Computed values

Crystal, Space group, Case, Theory, Remark, Volume [Å³ per atom], observed
rhombohedral Sn2Ge3SiN8, R3m, -0.75% [0001] uniaxial strain, r2SCAN meta-GGA, -, 10.7, -
AgC2N3, Pnma, -2% uniaxial strain along [001], DFT (PBEsol), doubtful: the cell isn't fully relaxed, 15.2, unstrained AgC2N3 (Pnma): volume = 14.53 Å³/atom (diffraction)
rhombohedral BiAgCuKCl6, R3, -, TM, doubtful: it relaxed to a cell whose proportions differ from the given one's by over 8%, 26.9, -
SrTiO3, R-3, -1.5% biaxial strain in the (10-10) plane, r2SCAN meta-GGA, -, 13.0, unstrained SrTiO3 (Pm-3m): volume = 11.85 Å³/atom (diffraction)
cubic ZrC, -, -1% [111] uniaxial strain, CHGNet 0.3.0 (machine-learned potential), -, 13.1, "unstrained ZrC (Fm-3m): volume = 12.98 Å³/atom (298 K, diffraction)"
orthorhombic In5As3SO2, Pmm2, -1.6% [100] uniaxial strain, DFT (PBEsol), -, 25.9, -
rhombohedral CSi3, R-3m, -, GFN1-xTB (tight binding), -, 16.3, -
rhombohedral GeHfO3, R3m, -, r2SCAN meta-GGA, -, 14.1, -